When CsCdBr3 (P63/mmc) is measured, the optical gap is 4.1 eV (experimental value quoted from earlier work). When CsCdBr3 (P63/mmc) is calculated with r2SCAN meta-GGA, the calculated energy gap is 3.56 eV. When Cd₃Nb (Pm3̄m) is calculated with GGA-PBEsol, the ΔE_f is 0.10 eV per atom. When the (010) facet of hafnium zirconate (HfZrO₄) (Pc) (t_film = 15.1 Å) is calculated with BLYP, the electron affinity is 3.42 eV. When the (110) facet of CsCl-type ZnLa (Pm3̄m) (t_film = 5.3 Å) is calculated with GGA-PBE, the DOS near E_F (about ±0.2 eV) is 1.509 states/eV per atom.